DFT results

scandium monotelluride (ScTe) [Fm-3m, No. 225]
functional: LDA
density of states within about 0.2 eV of the Fermi level: 0.692 states/eV per atom
mean Fermi velocity: 5.946 10⁵ m/s
shear modulus (Hill average): 35.77 GPa
Young's modulus (Hill average): 92.80 GPa
elastic constant C11: 192.9 GPa
elastic constant C12: 18.02 GPa

CeNiSi2 [Cmcm, No. 63], biaxial ε∥ = -3%, (001) plane
functional: LDA
density of states within about 0.2 eV of the Fermi level: 1.009 states/eV per atom

PbMg3S4 [R3m]
functional: PBE
volume: 25.8 Å³ per atom

BaO6RuSrTi [P4mm, No. 99], biaxial ε∥ = -1.5%, (110) plane
functional: CHGNet 0.3.0 (machine-learned potential)
energy relative to the unstrained cell: 4.832 meV/atom
mean in-plane stress, positive in tension: -4.149 GPa

CGeSiSn [Pmm2, No. 25]
functional: rSCAN
calculated band gap: 0.00 eV

FeRu2Si [Fm-3m, No. 225]
functional: RPBE
remark: doubtful
density of states within about 0.2 eV of the Fermi level: 0.612 states/eV per atom

magnesium titanate (MgTiO3) [R3m, No. 160]
functional: r2SCAN
calculated smallest direct gap: 3.715 eV
experimental value: MgTiO3 (R-3): band gap 3.7 eV (298 K)

Cd2S3SeZn2 [P3m1, No. 156]
functional: HSE06@PBE
calculated smallest direct gap: 2.188 eV

BaCaO6Ti2 [P4/mmm, No. 123], P4/mmm configuration, 33% heteroatomic pairs
functional: PBE
remark: doubtful: it includes the strain energy of another functional's geometry
energy relative to the Fm-3m order: -17.04 meV/atom

gold(I) bromide (AuBr), sheet
functional: PBEsol
ionization potential: 5.23 eV

zirconium silicate (ZrSiO4) [P-3m1, No. 164]
functional: PBEsol
density: 2.257 g/cm³
mean distance to the nearest neighbour: 1.746 Å
lattice constant a: 5.515 Å
lattice constant c: 10.24 Å
mean distance from the Zr site to its 4 nearest neighbours: 1.920 Å
experimental value: ZrSiO4 (zircon, I41/amd): density 4.7 g/cm³ (298 K)

Cd2F6Pb [I4/mmm, No. 139], (001)-plane biaxial strain: +3%, cell clamped out of plane
functional: HSE06@PBE
calculated band gap: 3.89 eV

1T-SnSe2 [P-3m1]
functional: PBE+D3(BJ)
calculated band gap: 0.33 eV
experimental value: band gap 1.0 eV (1T layered hexagonal (trigonal), optical absorption)

Pt2Se6Sn [P-3m1, No. 164], biaxial ε∥ = +3%, (0001) plane
functional: r2SCAN
density of states within about 0.2 eV of the Fermi level: 0.126 states/eV per atom

Ti2SiGe [C2/m]
functional: PET-MAD-S 1.6 (machine-learned potential)
remark: without LO-TO splitting
highest zone-center phonon frequency: 365 cm⁻¹

Sc2O2Te [I4/mmm]
functional: PBE
volume: 16.5 Å³ per atom

HgS2SeZn2 [P3m1, No. 156]
functional: PBEsol
remark: doubtful
shear modulus (Hill average): 20.76 GPa
Young's modulus (Hill average): 56.25 GPa
elastic constant C11: 94.48 GPa
elastic constant C12: 46.49 GPa
elastic constant C13: 45.11 GPa
elastic constant C33: 122.8 GPa

AlGaO8Sc2Si [Cm, No. 8]
functional: PBE0
calculated band gap: 6.21 eV

BCdZn3 [P6/mmm, No. 191], pressurized to 6 GPa
functional: BLYP
calculated band gap: 0.00 eV

I2KNa [R-3m, No. 166]
functional: RPBE
formation energy: -1.41 eV per atom

tungsten mononitride (WN) [P63mc, No. 186], shear strain of +3% between the [0001] and [1-100] directions
functional: r2SCAN
density of states within about 0.2 eV of the Fermi level: 0.667 states/eV per atom
mean Fermi velocity: 3.927 10⁵ m/s
energy relative to the unstrained cell: 2.219 meV/atom
shear stress: 1.981 GPa

zinc indate (ZnIn2O4) [Pnma, No. 62], +2.4% [100] uniaxial strain
functional: PBEsol
hole mass (harmonic mean over directions): 1.509 m_e
energy relative to the unstrained cell: 3.951 meV/atom
uniaxial stress, positive in tension: 4.293 GPa

cubic perovskite BTO, shear strain of +1.8% between the [001] and [110] directions
functional: PBE
remark: doubtful
hole mass (harmonic mean over directions): 1.168 m_e

MoSTe [R3m, No. 160], pressurized to 2 GPa
functional: PBE
remark: doubtful: the gap is so narrow that the bands may be inverted
mean electron effective mass: 0.53 electron masses